Calculated properties

With PW91, we obtain for AlGa2N3 [P6_3mc] (remark: doubtful: it includes the strain energy of another functional's geometry) a heat of formation of -0.7 eV atom⁻¹.

With PBEsol, we obtain for MoTe2 [Pnnm] a heat of formation of -0.1 eV atom⁻¹. In the lab, MoTe2 (P21/m) shows a formation enthalpy of -84 kJ/mol (powder, 298.15 K, quoted from O'Hare and Hope).

Calculations on BaSr2Nb3O9 [P4/mmm] with PBE (remark: doubtful: it includes the strain energy of another functional's geometry) yield a heat of formation of -2.8 eV atom⁻¹.

With RPBE, we obtain for WSe3 [P-421m] (remark: doubtful: it includes the strain energy of another functional's geometry) a heat of formation of -0.1 eV atom⁻¹.

With PBEsol, we obtain for AlGaN4Sc2 [P-1] (P-1 ordered phase, 60% dissimilar pairs) (remark: doubtful: it includes the strain energy of another functional's geometry) a heat of formation of -1.3 eV atom⁻¹.

With rSCAN, we obtain for cubic perovskite HfO3Pb (optimized from Pm-3m input geometry) (remark: doubtful: it includes the strain energy of another functional's geometry) a heat of formation of -2.9 eV atom⁻¹.

With PBE, we obtain for Cd6SSe5 [P3m1] a heat of formation of -0.6 eV atom⁻¹.

Calculations on Ru2TaTi [P4/mmm] with PBE yield a heat of formation of -0.6 eV atom⁻¹.

With PET-OMat-S (machine-learned potential), we obtain for SrIn2Ag [P4/mmm] a heat of formation of -0.2 eV atom⁻¹.

With PBE, we obtain for Al2AsSb [Cm] (Cm ordered phase, 44% dissimilar pairs) a heat of formation of -0.3 eV atom⁻¹.

With LDA, we obtain for MoN3TiV [P3m1] (remark: doubtful: it includes the strain energy of another functional's geometry) a heat of formation of -1.4 eV atom⁻¹.

With PBE, we obtain for MgCdHg4O6 [P3m1] (remark: doubtful: it includes the strain energy of another functional's geometry) a heat of formation of -0.7 eV atom⁻¹.